Simulation summary

* Mg₂SnO₄ (space group Cmmm): HSE06 hybrid DFT computed minimum direct band gap 5.14 eV
* AuScS2 (space group Pnma): r²SCANh computed minimum direct band gap 2.41 eV, computed E_gap with SO coupling 2.27 eV, mass density 6.11 g/cm^3, formation energy ΔEcp relative to the most competing phases 64 meV atom⁻¹
* KCuS2 (space group Cmcm): HSE06 hybrid DFT computed minimum direct band gap 1.88 eV
* SbTe₂ (space group C2/m): HSE06 hybrid DFT computed minimum direct band gap 0.58 eV
* Mg3Sn6As8 (space group P4332): HSE06 hybrid DFT computed minimum direct band gap 1.55 eV
* α-GeSe: HSEsol computed minimum direct band gap 1.28 eV, mass density 5.60 g/cm^3, formation energy ΔEcp relative to the most competing phases 23 meV atom⁻¹ [measured: smallest direct gap 1.15 eV (single crystal, room-temperature absorption), density 5.6 g/cm³]
* Ba₃MgCd₅As₆ (space group I4̄m2): HSE06+D3 computed minimum direct band gap 0.39 eV, computed E_gap with SO coupling 0.35 eV, mass density 6.48 g/cm^3, formation energy ΔEcp relative to the most competing phases 41 meV atom⁻¹
* NiPSe₃ (space group C2/m): HSE06 hybrid DFT computed minimum direct band gap 2.42 eV [measured: optical gap 1.2 eV]
* RuPo₂ (space group Pnnm): HSE06 hybrid DFT computed minimum direct band gap 0.97 eV
* HfAs₂S₂ (space group R3̄m): HSE06 hybrid DFT computed minimum direct band gap 1.21 eV
* La₉Ce₃N₁₃ (space group R3): HSE06 hybrid DFT computed minimum direct band gap 1.87 eV
* MgSeO₄ (space group Cmcm): HSE06 hybrid DFT computed minimum direct band gap 5.18 eV, mass density 3.88 g/cm^3
* Ge9Si (space group Imm2): HSE06 hybrid DFT computed minimum direct band gap 1.08 eV
* B₂O₃NH₃ (space group R3): HSE06 hybrid DFT computed minimum direct band gap 6.72 eV
* LiLa₂O₂(AsO₄) (space group C2): HSE06 hybrid DFT computed minimum direct band gap 5.82 eV
* LiVO₃ (space group R3c): HSEsol computed minimum direct band gap 4.21 eV, mass density 3.84 g/cm^3, formation energy ΔEcp relative to the most competing phases 35 meV atom⁻¹ [measured: LiVO3 (C2/c): band gap 3.1 eV (powder, 295 K, diffuse reflectance); LiVO3 (monoclinic, C2/c): density 3.0005 g/cm³]
* LaBiO₄ (space group Cmc2₁): HSE06 hybrid DFT computed minimum direct band gap 2.48 eV, mass density 7.66 g/cm^3, formation energy ΔEcp relative to the most competing phases 66 meV atom⁻¹
* Ca₂Bi₂TeI₂ (space group R3̄m): HSE06+D3 computed minimum direct band gap 0.95 eV, mass density 5.94 g/cm^3, formation energy ΔEcp relative to the most competing phases 60 meV atom⁻¹
* Al₂Rh₄O₉ (space group P3̄c1): HSE06 hybrid DFT computed minimum direct band gap 3.16 eV, computed E_gap with SO coupling 3.10 eV, mass density 6.89 g/cm^3, formation energy ΔEcp relative to the most competing phases 68 meV atom⁻¹
* TaVO₅ (space group Cc): r²SCAN+U+rVV10 computed minimum direct band gap 2.66 eV
* TiF4 (space group I4/mmm): HSE06 hybrid DFT computed minimum direct band gap 5.02 eV
* BaZn₃O₄ (space group Cmcm): r2SCAN meta-GGA computed minimum direct band gap 2.26 eV
* Bi₈W₇S₁₄ (space group P3): HSE06 hybrid DFT computed minimum direct band gap 0.67 eV
* ordered CsSn₂.₅Si₁.₅B₈N₈F₁₂ (space group P1): HSE06 hybrid DFT computed minimum direct band gap 5.36 eV, computed E_gap with SO coupling 5.25 eV, mass density 2.78 g/cm^3, formation energy ΔEcp relative to the most competing phases 21 meV atom⁻¹